DFT results

| crystal | symmetry | case | measured | functional | remark | result |
|---|---|---|---|---|---|---|
| SnGe | C2/m, #12 | - | - | DFT (PBE) | - | bulk modulus 55 GPa |
| magnesium metasilicate (MgSiO₃) | C2/m, #12 | ε_[010] = +1.5%, uniaxial | - | SevenNet-0 (machine-learned potential) | - | energy relative to the unstrained cell 2.023 meV/atom; uniaxial stress, positive in tension 4.141 GPa |
| Sr4ZrO6 | R-3c | - | - | SevenNet-l3i5 (machine-learned potential) | - | bulk modulus 85 GPa |
| MnFe2Co9 | P4/mmm | - | - | DFT (PBE) | - | volume 11.1 Å³/atom |
| Sn₂GePb | Pmm2, #25 | +1.2% [010]/[001] shear strain | - | PET-OMAD-S (machine-learned potential) | - | energy relative to the unstrained cell 0.288 meV/atom; shear stress 0.249 GPa |
| CdHfMoO₆ | P312, #149 | - | - | DFT (r2SCAN) | - | formation energy -2.50 eV/atom |
| orthorhombic indium(II) sulfide | Pnnm, #58 | -2.25% (001) biaxial strain, out-of-plane dimension fixed | unstrained InS (orthorhombic, Pnnm): smallest direct gap = 2.58 eV (single crystal, 10 K, optical absorption) | DFT (PBEsol) | - | computed smallest direct gap 1.258 eV |
| 1T-TaSe2 | P-3m1 | - | - | DFT (LDA) | without LO-TO splitting | highest zone-center phonon frequency 271 cm-1 |
| Cd₂Hg₂S₃Te | P3m1, #156 | - | - | DFT (PBE) | - | bulk modulus 45 GPa |
| Pb₆HgZnS₈ | P2/m, #10 | - | - | HSE06@PBE | - | computed band gap 1.55 eV |
| cubic La2O3 | Ia-3 | +1.6% biaxial strain in the (111) plane | unstrained La2O3 (P-3m1): highest zone-centre phonon = 408 cm⁻¹ (single crystal, Raman spectroscopy) | DFT (r2SCAN) | without LO-TO splitting | highest zone-center phonon frequency 509 cm-1 |
| AgSe | Pnma, #62 | - | - | PET-OMAD-S+D3(BJ) (machine-learned potential) | doubtful: it relaxed to a cell whose proportions differ from the given one's by over 8% | volume 19.3 Å³/atom |
| TaW₃C₂ | P6₃/mmc, #194 | (101̄0)-plane biaxial strain: -2.25% | - | PET-OMat-S (machine-learned potential) | - | volume 12.7 Å³/atom |
| HgPbO₃ | R32, #155 | +2% (0001) biaxial strain, out-of-plane dimension fixed | - | DFT (r2SCAN) | - | energy relative to the unstrained cell 10.77 meV/atom; mean in-plane stress, positive in tension 6.001 GPa |
| rock-salt strontium monoselenide | - | +3% (001) biaxial strain, out-of-plane dimension fixed | unstrained SrSe (Fm-3m): smallest direct gap = 4.47 eV (single crystal, optical spectra) | DFT (PBEsol) | - | computed smallest direct gap 2.623 eV |
| Bi₂Sb₂STe₅ | - | isolated sheet | - | HSE06@PBE | doubtful | electron affinity 4.50 eV |
| Hf₃Zr₂N₅ | Immm, #71 | - | - | DFT (PBEsol) | - | formation energy -1.97 eV/atom |
| lead monoxide (PbO) | - | isolated sheet, in-plane uniaxial ε = +1.5%, ⊥ shortest lattice translation | - | hybrid DFT (HSE06) | - | computed smallest direct gap 3.369 eV |
| WMoIrO₉ | P4mm, #99 | - | - | PET-OMAD-S (machine-learned potential) | - | lowest optical phonon at the zone centre (negative if imaginary) -212.6 cm⁻¹ |
| GeSiO4 | Cc | +1.6% biaxial strain in the (001) plane, other dimensions held | - | DFT (PBEsol) | - | mean electron effective mass 0.58 m_e |
| Co4HfZrSi4 | P4/mmm | +3.6% uniaxial strain along [110] | - | PET-OMat-S (machine-learned potential) | - | energy relative to the unstrained cell 13.72 meV/atom; uniaxial stress, positive in tension 8.528 GPa |
| Ba₃Ti₂ZrO₉ | Cmmm, #65 | - | - | DFT (PBEsol) | - | computed smallest direct gap 2.173 eV |
| alpha-Zn3P2 | P42/nmc | +2% biaxial strain in the (001) plane | unstrained Zn3P2 (tetragonal, P42/nmc): a = 8.097, c = 11.45 Å, density = 4.55 g/cm³ (286 K) | DFT (PBEsol) | - | lattice constant a 8.142 Å; lattice constant c 10.97 Å; density 4.713 g/cm³; mean distance to the nearest neighbour 2.354 Å; shortest distance from P to its first shell of neighbours 2.326 Å; longest distance from P to its first shell of neighbours 2.567 Å |
| SnGeO₄ | - | isolated sheet, uniaxial strain εxx = +0.8%, x ∥ shortest lattice vector | - | hybrid DFT (HSE06) | - | computed smallest direct gap 4.810 eV |
| BaSrZrTiO6 | F-43m | +2% biaxial strain in the (001) plane | - | DFT (r2SCAN) | - | density 5.527 g/cm³; mean distance to the nearest neighbour 2.176 Å; shortest distance from O to its first shell of neighbours 1.945 Å; longest distance from O to its first shell of neighbours 2.128 Å; strain normal to the (001) plane -1.099 % |
| CdHgTe2 | R3m | - | - | DFT (PBEsol) | - | lattice constant a 4.612 Å; lattice constant c 45.07 Å; density 6.820 g/cm³; mean distance to the nearest neighbour 2.820 Å |
| Li2AlBZrO6 | R3m | - | - | MACE-MPA-0 (machine-learned potential) | - | volume 12.7 Å³/atom |
| FeB | Pnma | - | saturation moment per atom = 0.56 μB (FeB type, bulk magnetic measurements) | DFT (r2SCAN) | - | net magnetic moment 0.89 μB/atom |
| muriate of potash (KCl) | - | - | a = 6.293 Å (fcc, 298 K), density = 1.98 g/cm³ (sylvine) | DFT (r2SCAN) | - | lattice constant a 6.290 Å; density 1.990 g/cm³; mean distance to the nearest neighbour 3.145 Å |
| Ga₃AlSb₃As | R3m, #160 | - | - | MACE-MPA-0 (machine-learned potential) | - | formation energy -0.20 eV/atom |
| RuMo₄ | I4/mmm, #139 | under an applied pressure of 4.5 GPa | - | DFT (PBE) | - | volume 15.4 Å³/atom |
| Zr₄CN₃ | Cmmm, #65 | +1.5% (001) biaxial strain, out-of-plane dimension fixed | - | DFT (LDA) | - | density of states within about 0.2 eV of the Fermi level 0.295 states/eV per atom |